Simulation summary

## ordered AlSe<sub>0.75</sub>S<sub>0.25</sub> (space group P3m1)
PBE+D3(BJ) results
elastic stiffness constant C<sub>13</sub>: 9.64 GPa
elastic stiffness constant C<sub>33</sub>: 35.66 GPa
elastic stiffness constant C<sub>44</sub>: 8.93 GPa

## GeSi<sub>11</sub> (space group P3m1)
GFN1-xTB (tight binding) results
elastic stiffness constant C<sub>13</sub>: 45.55 GPa
elastic stiffness constant C<sub>33</sub>: 158.2 GPa
elastic stiffness constant C<sub>44</sub>: 40.37 GPa
Poisson's ratio (Voigt–Reuss–Hill average): 0.270
Vickers hardness H<sub>V</sub> from an empirical formula: 6.820 GPa
isotropic aggregate V<sub>P</sub>: 7.751 km s⁻¹

## HfMoN2 (space group P-6m2)
DFT-PBE results
elastic stiffness constant C<sub>13</sub>: 159.2 GPa
elastic stiffness constant C<sub>33</sub>: 612.2 GPa
elastic stiffness constant C<sub>44</sub>: 170.7 GPa
Poisson's ratio (Voigt–Reuss–Hill average): 0.244
isotropic aggregate V<sub>P</sub>: 6.831 km s⁻¹
isotropic aggregate V<sub>S</sub>: 3.975 km s⁻¹

## Cd<sub>2</sub>Zn<sub>2</sub>S<sub>3</sub>Se (space group P3m1)
DFT-r2SCAN results
elastic stiffness constant C<sub>13</sub>: 43.08 GPa
elastic stiffness constant C<sub>33</sub>: 123.2 GPa
elastic stiffness constant C<sub>44</sub>: 18.90 GPa
Poisson's ratio (Voigt–Reuss–Hill average): 0.341
isotropic aggregate V<sub>P</sub>: 4.427 km s⁻¹
isotropic aggregate V<sub>S</sub>: 2.175 km s⁻¹

## wurtzite BP (space group P6<sub>3</sub>mc)
DFT-PBE results
elastic stiffness constant C<sub>13</sub>: 23.61 GPa
elastic stiffness constant C<sub>33</sub>: 449.6 GPa
elastic stiffness constant C<sub>44</sub>: 134.1 GPa
Poisson's ratio (Voigt–Reuss–Hill average): 0.125
Vickers hardness H<sub>V</sub> from an empirical formula: 24.50 GPa
isotropic aggregate V<sub>P</sub>: 11.33 km s⁻¹
experiment: BP (F-43m): Poisson's ratio = 0.15 (polycrystal, derived from nanoindentation modulus and X-ray bulk modulus), Vickers hardness = 28 GPa (polycrystal, load 10 N, Vickers microhardness)

## ordered Zn<sub>0.5</sub>Hg<sub>0.5</sub>S (space group P-4m2)
DFT-PBE results
elastic stiffness constant C<sub>13</sub>: 51.79 GPa
elastic stiffness constant C<sub>33</sub>: 74.79 GPa
elastic stiffness constant C<sub>44</sub>: 22.00 GPa
Poisson's ratio (Voigt–Reuss–Hill average): 0.369
isotropic aggregate V<sub>P</sub>: 3.737 km s⁻¹
isotropic aggregate V<sub>S</sub>: 1.705 km s⁻¹

## WP (space group I4<sub>1</sub>md)
DFT-r2SCAN results
elastic stiffness constant C<sub>13</sub>: 173.9 GPa
elastic stiffness constant C<sub>33</sub>: 353.0 GPa
elastic stiffness constant C<sub>44</sub>: 121.2 GPa
Poisson's ratio (Voigt–Reuss–Hill average): 0.281
isotropic aggregate V<sub>P</sub>: 5.893 km s⁻¹
isotropic aggregate V<sub>S</sub>: 3.254 km s⁻¹

## PbGeMoO<sub>6</sub> (space group P312)
DFT-PBE results
elastic stiffness constant C<sub>13</sub>: 51.44 GPa
elastic stiffness constant C<sub>33</sub>: 99.98 GPa
elastic stiffness constant C<sub>44</sub>: 33.63 GPa
Poisson's ratio (Voigt–Reuss–Hill average): 0.332
isotropic aggregate V<sub>P</sub>: 4.779 km s⁻¹
isotropic aggregate V<sub>S</sub>: 2.394 km s⁻¹

## ordered Sn<sub>0.2</sub>Si<sub>0.8</sub>C (space group P3m1)
GFN1-xTB (tight binding) results
elastic stiffness constant C<sub>13</sub>: 81.54 GPa
elastic stiffness constant C<sub>33</sub>: 421.4 GPa
elastic stiffness constant C<sub>44</sub>: 92.50 GPa

## ZrMoCN (space group R3m)
DFT (LDA) results
elastic stiffness constant C<sub>13</sub>: 204.0 GPa
elastic stiffness constant C<sub>33</sub>: 493.4 GPa
elastic stiffness constant C<sub>44</sub>: 200.8 GPa
Poisson's ratio (Voigt–Reuss–Hill average): 0.262
isotropic aggregate V<sub>P</sub>: 8.204 km s⁻¹
isotropic aggregate V<sub>S</sub>: 4.662 km s⁻¹

## Hf (space group P6/mmm)
DFT-PBEsol results
elastic stiffness constant C<sub>13</sub>: 46.41 GPa
elastic stiffness constant C<sub>33</sub>: 254.4 GPa
elastic stiffness constant C<sub>44</sub>: 51.42 GPa
Poisson's ratio (Voigt–Reuss–Hill average): 0.260
isotropic aggregate V<sub>P</sub>: 3.814 km s⁻¹
isotropic aggregate V<sub>S</sub>: 2.171 km s⁻¹
experiment: Hf (P63/mmc): Poisson's ratio = 0.29 (298 K), longitudinal speed of sound = 3.671 km/s; Hf (hcp, P63/mmc): transverse speed of sound = 2000 m/s, or 2 km/s

## B<sub>6</sub>N<sub>5</sub>As (space group P-62m)
GFN1-xTB (tight binding) results
elastic stiffness constant C<sub>13</sub>: 3.52 GPa
elastic stiffness constant C<sub>33</sub>: 29.75 GPa
elastic stiffness constant C<sub>44</sub>: 4.22 GPa

## δ1-MoN
DFT-r2SCAN results
elastic stiffness constant C<sub>13</sub>: 240.4 GPa
elastic stiffness constant C<sub>33</sub>: 750.4 GPa
elastic stiffness constant C<sub>44</sub>: 126.5 GPa
Poisson's ratio (Voigt–Reuss–Hill average): 0.292
isotropic aggregate V<sub>P</sub>: 8.191 km s⁻¹
isotropic aggregate V<sub>S</sub>: 4.438 km s⁻¹

## HfCrN<sub>2</sub> (space group P-6m2)
DFT-PBEsol results
elastic stiffness constant C<sub>13</sub>: 158.1 GPa
elastic stiffness constant C<sub>33</sub>: 580.5 GPa
elastic stiffness constant C<sub>44</sub>: 14.99 GPa
maximum local spin moment: 1.496 μ_B
Poisson's ratio (Voigt–Reuss–Hill average): 0.380

## MgHgZn<sub>3</sub>S<sub>5</sub> (space group R3m)
PW91 results
elastic stiffness constant C<sub>13</sub>: 41.17 GPa
elastic stiffness constant C<sub>33</sub>: 113.1 GPa
elastic stiffness constant C<sub>44</sub>: 19.74 GPa
Poisson's ratio (Voigt–Reuss–Hill average): 0.339
isotropic aggregate V<sub>P</sub>: 4.613 km s⁻¹
isotropic aggregate V<sub>S</sub>: 2.278 km s⁻¹

## PtTe2 (space group P-3m1)
PBE+D3(BJ) results
elastic stiffness constant C<sub>13</sub>: 46.35 GPa
elastic stiffness constant C<sub>33</sub>: 79.25 GPa
elastic stiffness constant C<sub>44</sub>: 47.51 GPa
direction-averaged Drude plasma frequency: 4.985 eV
intraband plasma energy for polarisation parallel to the basal plane: 5.186 eV
c-axis Drude plasma frequency: 4.555 eV
experiment: plasma energy = 3.43 eV (in the basal plane, at 10 K, from infrared reflectivity, on a single crystal)

## ordered Ge<sub>1.5</sub>Si<sub>1.5</sub>N<sub>4</sub> (space group R-3m)
DFT-PBEsol results
elastic stiffness constant C<sub>13</sub>: 85.32 GPa
elastic stiffness constant C<sub>33</sub>: 638.6 GPa
elastic stiffness constant C<sub>44</sub>: 180.6 GPa
Poisson's ratio (Voigt–Reuss–Hill average): 0.194
Vickers hardness H<sub>V</sub> from an empirical formula: 31.01 GPa
isotropic aggregate V<sub>P</sub>: 10.00 km s⁻¹

## Sc<sub>2</sub>InAlN<sub>4</sub> (space group P4/mmm)
DFT-PBEsol results
elastic stiffness constant C<sub>13</sub>: 122.0 GPa
elastic stiffness constant C<sub>33</sub>: 335.6 GPa
elastic stiffness constant C<sub>44</sub>: 150.9 GPa
Poisson's ratio (Voigt–Reuss–Hill average): 0.219
isotropic aggregate V<sub>P</sub>: 8.429 km s⁻¹
isotropic aggregate V<sub>S</sub>: 5.058 km s⁻¹

## ordered Hg<sub>0.2</sub>Cd<sub>0.8</sub>S (space group R3m)
DFT-PBEsol results
elastic stiffness constant C<sub>13</sub>: 44.57 GPa
elastic stiffness constant C<sub>33</sub>: 94.72 GPa
elastic stiffness constant C<sub>44</sub>: 14.74 GPa
Poisson's ratio (Voigt–Reuss–Hill average): 0.372
isotropic aggregate V<sub>P</sub>: 3.950 km s⁻¹
isotropic aggregate V<sub>S</sub>: 1.781 km s⁻¹

## SnZrSi2O8 (space group I-4m2)
DFT-PBEsol results
elastic stiffness constant C<sub>13</sub>: 146.6 GPa
elastic stiffness constant C<sub>33</sub>: 449.6 GPa
elastic stiffness constant C<sub>44</sub>: 94.74 GPa
Poisson's ratio (Voigt–Reuss–Hill average): 0.303
isotropic aggregate V<sub>P</sub>: 8.169 km s⁻¹
isotropic aggregate V<sub>S</sub>: 4.346 km s⁻¹

## RbSr<sub>2</sub>AsI<sub>2</sub> (space group P-6m2)
DFT-PBEsol results
elastic stiffness constant C<sub>13</sub>: 12.09 GPa
elastic stiffness constant C<sub>33</sub>: 46.72 GPa
elastic stiffness constant C<sub>44</sub>: 14.23 GPa

## ZrTaN<sub>2</sub> (space group P-6m2)
DFT-PBE results
elastic stiffness constant C<sub>13</sub>: 149.2 GPa
elastic stiffness constant C<sub>33</sub>: 562.2 GPa
elastic stiffness constant C<sub>44</sub>: 131.3 GPa

## MgSnN2 (space group R-3m)
DFT-PBEsol results
elastic stiffness constant C<sub>13</sub>: 57.12 GPa
elastic stiffness constant C<sub>33</sub>: 343.2 GPa
elastic stiffness constant C<sub>44</sub>: 101.9 GPa
Poisson's ratio (Voigt–Reuss–Hill average): 0.206
isotropic aggregate V<sub>P</sub>: 7.275 km s⁻¹
isotropic aggregate V<sub>S</sub>: 4.426 km s⁻¹

## HfTaB<sub>2</sub> (space group P4/mmm)
DFT-r2SCAN results
elastic stiffness constant C<sub>13</sub>: 84.70 GPa
elastic stiffness constant C<sub>33</sub>: 492.0 GPa
elastic stiffness constant C<sub>44</sub>: 107.6 GPa
Poisson's ratio (Voigt–Reuss–Hill average): 0.242
isotropic aggregate V<sub>P</sub>: 5.723 km s⁻¹
isotropic aggregate V<sub>S</sub>: 3.338 km s⁻¹